Calculated properties

With HISS, we obtain for hexagonal yttrium disilicide (+1.2% uniaxial strain parallel to [1-100]) an electronic density of states near the Fermi level (within about 0.2 eV) of 0.536 states/eV per atom, an average band velocity magnitude at E_F of 7.242 10⁵ m/s and a uniaxial stress (tension positive) of -1.488 GPa.
Calculations on AlPt2 (I4/mmm) with MS0 yield an electronic density of states near the Fermi level (within about 0.2 eV) of 0.339 states/eV per atom, an average band velocity magnitude at E_F of 9.061 10⁵ m/s, a direction-averaged Drude plasma frequency of 7.610 eV, a basal-plane Drude plasma energy ħω_p of 7.816 eV, a c-axis Drude plasma frequency of 7.182 eV and a direction-averaged resistivity scaling figure of merit (ρ_0λ) of 8.413 10⁻¹⁶ Ω m².
With r2SCAN+D3(BJ), we obtain for S2Se2VW (P3m1) an electronic density of states near the Fermi level (within about 0.2 eV) of 0.149 states/eV per atom, a DOS spin polarization near E_F of -64.27 % and a maximum spin magnetic moment on a single atom of 0.980 Bohr magnetons.
With DFT-PBEsol, we obtain for cubic perovskite strontium ferrate(IV) an electronic density of states near the Fermi level (within about 0.2 eV) of 0.223 states/eV per atom, a DOS spin polarization near E_F of -31.09 % and a maximum spin magnetic moment on a single atom of 2.786 Bohr magnetons. Measurements on it find an ordered moment of 2.96 μB (cubic perovskite, single crystal, for Fe, 2 K, single-crystal neutron diffraction).
With HSE03, we obtain for NbO (Pm-3m) (at 10 GPa) an electronic density of states near the Fermi level (within about 0.2 eV) of 0.275 states/eV per atom.
With OFR2, we obtain for rutile-type iridium dioxide (+2% uniaxial strain parallel to [100]) an electronic density of states near the Fermi level (within about 0.2 eV) of 0.503 states/eV per atom, an E_strain of 1.145 meV per atom and a uniaxial stress (tension positive) of 1.798 GPa.
Calculations on InSn7 (I-42m) with DFT-r2SCAN yield an electronic density of states near the Fermi level (within about 0.2 eV) of 0.420 states/eV per atom.
With DFT-HSE06, we obtain for GaSiSrZn2 (I4mm) (+2.4% uniaxial strain parallel to [100]) an electronic density of states near the Fermi level (within about 0.2 eV) of 0.209 states/eV per atom, an E_strain of 3.963 meV per atom and a uniaxial stress (tension positive) of 2.571 GPa.
Calculations on HfMo2VC4 (I4/mmm) (on the lattice of HfNb2VC4) with r2SCAN+D3(BJ)-ATM+SOC yield an electronic density of states near the Fermi level (within about 0.2 eV) of 0.560 states/eV per atom.
With DFT-HSE06, we obtain for CuSTe2 (Cm) an electronic density of states near the Fermi level (within about 0.2 eV) of 0.218 states/eV per atom and an average band velocity magnitude at E_F of 7.347 10⁵ m/s.
With DFT-r2SCAN, we obtain for Cu7Al (P-6m2) (on the lattice of Zn7Al) an electronic density of states near the Fermi level (within about 0.2 eV) of 0.353 states/eV per atom.
Calculations on F6PtTl (C2/m) with DFT-HSE06 yield an electronic density of states near the Fermi level (within about 0.2 eV) of 0.204 states/eV per atom.
With LAK, we obtain for AlCuRh2 (Fm-3m) an electronic density of states near the Fermi level (within about 0.2 eV) of 0.865 states/eV per atom and an average band velocity magnitude at E_F of 4.047 10⁵ m/s.
Calculations on N4Y3Zr2 (P-3m1) with LAK yield an electronic density of states near the Fermi level (within about 0.2 eV) of 0.408 states/eV per atom.
With HSE12s, we obtain for rhombohedral antimony (R-3m) (+1.5% (10-10) biaxial strain) an electronic density of states near the Fermi level (within about 0.2 eV) of 0.052 states/eV per atom, an E_strain of 2.495 meV per atom and a half-trace of the in-plane stress tensor (compression negative) of 0.892 GPa.
With rev-vdW-DF2, we obtain for TaMoN (P4/nmm) an electronic density of states near the Fermi level (within about 0.2 eV) of 0.262 states/eV per atom.
With DFT-PBEsol, we obtain for dicalcium cuprate (Immm) (+2% (100) biaxial strain) an electronic density of states near the Fermi level (within about 0.2 eV) of 0.120 states/eV per atom, an E_strain of 10.81 meV per atom and a half-trace of the in-plane stress tensor (compression negative) of 6.834 GPa.
Calculations on CN3Ti2V2 (Imm2) with DFT-r2SCAN yield an electronic density of states near the Fermi level (within about 0.2 eV) of 0.573 states/eV per atom.
Calculations on As4CoZr2 (P-4m2) with DFT-HSE06 yield an electronic density of states near the Fermi level (within about 0.2 eV) of 0.353 states/eV per atom, a VRH shear modulus G of 58.19 GPa, an aggregate Young's modulus Y (VRH) of 152.3 GPa, an elastic modulus C11 of 200.0 GPa, an elastic modulus C12 of 96.14 GPa and an elastic modulus C13 of 99.61 GPa.
With DFT-r2SCAN, we obtain for BaGe2NiRu (I-4m2) an electronic density of states near the Fermi level (within about 0.2 eV) of 0.305 states/eV per atom, a direction-averaged Drude plasma frequency of 2.920 eV, a basal-plane Drude plasma energy ħω_p of 2.636 eV, a c-axis Drude plasma frequency of 3.418 eV, a direction-averaged resistivity scaling figure of merit (ρ_0λ) of 29.85 10⁻¹⁶ Ω m² and a ρ_0λ within the basal plane of 35.27 10⁻¹⁶ Ω m².
Calculations on Ge2S2SeTe (P3m1) with DFT-HSE06 yield an electronic density of states near the Fermi level (within about 0.2 eV) of 0.365 states/eV per atom.
Calculations on Nb2S2Se4Ta (P3m1) (constrained to the TaPt2S2Se4 lattice) with optB88-vdW yield an electronic density of states near the Fermi level (within about 0.2 eV) of 0.792 states/eV per atom.
Calculations on MoSiTa (P-62m) with DFT-HSE06 yield an electronic density of states near the Fermi level (within about 0.2 eV) of 0.245 states/eV per atom, a VRH shear modulus G of 140.0 GPa, an aggregate Young's modulus Y (VRH) of 354.5 GPa, an elastic modulus C11 of 436.3 GPa, an elastic modulus C12 of 170.4 GPa and an elastic modulus C13 of 167.9 GPa.
Calculations on C4MoSi2Ta (P3m1) (under 4 GPa pressure) with PBEsol+SOC yield an electronic density of states near the Fermi level (within about 0.2 eV) of 0.431 states/eV per atom.
With rMS-RPBEl, we obtain for CaCdSn (P63mc) an electronic density of states near the Fermi level (within about 0.2 eV) of 0.123 states/eV per atom.
Calculations on C2Si2V3W (P3m1) (constrained to the V3WAl2C2 lattice) with MS-PBEl yield an electronic density of states near the Fermi level (within about 0.2 eV) of 0.818 states/eV per atom.
With BEEF-vdW, we obtain for Cu5NiPt2 (I4/mmm) (+1% (100) biaxial strain) (remark: doubtful: the average over energy may be far from the value at the Fermi level itself, and can even change the other way) an electronic density of states near the Fermi level (within about 0.2 eV) of 0.720 states/eV per atom.
Calculations on NiSnZr4 (I422) (constrained to the Zr4NiGe lattice) with DFT-HSE06 yield an electronic density of states near the Fermi level (within about 0.2 eV) of 0.834 states/eV per atom.
With DFT-r2SCAN, we obtain for C3MoTiW (P-6) an electronic density of states near the Fermi level (within about 0.2 eV) of 0.688 states/eV per atom.
With LDA (VWN), we obtain for Si2Ti2V (P4/mbm) an electronic density of states near the Fermi level (within about 0.2 eV) of 0.562 states/eV per atom.
Calculations on alpha-tantalum hemicarbide (P-3m1) ([11-20]–[1-100] shear strain: +2.4%) with OFR2 yield an electronic density of states near the Fermi level (within about 0.2 eV) of 0.243 states/eV per atom, an E_strain of 4.014 meV per atom and a shear component of the stress tensor of 3.797 GPa.
With TM, we obtain for ScGeTe (P4/nmm) an electronic density of states near the Fermi level (within about 0.2 eV) of 0.467 states/eV per atom.